DFT results

MACE-MPA-0 (machine-learned potential) predicts that Zr<sub>2</sub>TiN [P6<sub>3</sub>/mmc, #194] has a mean atomic volume of 17.0 Å³ per atom.

DFT (PBEsol) gives In<sub>2</sub>TeS [Fmmm, #69] (+2% isotropic strain within the (010) plane) a mean atomic volume of 28.8 Å³ per atom.

DFT (r2SCAN) predicts that SnSi<sub>3</sub> [P2<sub>1</sub>/m, #11] has a mean atomic volume of 23.3 Å³ per atom.

PET-OMAD-S (machine-learned potential) gives HfZrSi<sub>2</sub>O<sub>8</sub> [I-4m2, #119] (-3% isotropic strain within the (001) plane) a mean atomic volume of 10.4 Å³ per atom.

EAM (force field) gives D023 titanium trialuminide [I4/mmm, #139] a mean atomic volume of 17.0 Å³ per atom.

DFT (PBE) predicts that cadmium tin phosphide [R3m, #160] (+1.5% uniaxial strain parallel to [0001]) has a mean atomic volume of 27.2 Å³ per atom.

PET-OMAD-S (machine-learned potential) gives Nb4CN2 [I4/mmm] (-0.75% biaxial strain in the (001) plane) a mean atomic volume of 11.8 Å³ per atom.

Experiment gives SiC (P63mc) a volume of 10.36 Å³/atom (6-layer polytype, diffraction). PET-MAD-S 1.6 (machine-learned potential) gives moissanite-6H (silicon carbide) a mean atomic volume of 10.4 Å³ per atom.

PET-OMat-S (machine-learned potential) predicts that Ti<sub>5</sub>NiSnGe [Amm2, #38] has a mean atomic volume of 16.5 Å³ per atom.

DFT (PBE) predicts that InGa<sub>6</sub>AlN<sub>8</sub> [P-42m, #111] (+2.4% isotropic strain within the (001) plane) has a mean atomic volume of 12.3 Å³ per atom.

DFT (PBE) gives RuNbN<sub>2</sub> [P4/mmm, #123] (at 3 GPa) a mean atomic volume of 10.3 Å³ per atom.

DFT (r2SCAN) predicts that HfZr [P-6m2] has a mean atomic volume of 22.9 Å³ per atom.

DFT (PBEsol) predicts that Nb<sub>2</sub>VN<sub>3</sub> [Immm, #71] (at 4.5 GPa) has a mean atomic volume of 9.8 Å³ per atom.

rigid-ion Morse (force field) gives ZrTi<sub>3</sub>O<sub>8</sub> [C222, #21] (+1% uniaxial strain parallel to [001]) a mean atomic volume of 12.2 Å³ per atom.

PET-OMat-S (machine-learned potential) gives Sc<sub>5</sub>FeN<sub>6</sub> [P-3m1, #164] a mean atomic volume of 10.8 Å³ per atom.

CHGNet 0.3.0 (machine-learned potential) predicts that K<sub>2</sub>AgFeF<sub>6</sub> [Fm-3m, #225] (+2% uniaxial strain parallel to [111]) (remark: not the ground state) has a mean atomic volume of 16.8 Å³ per atom.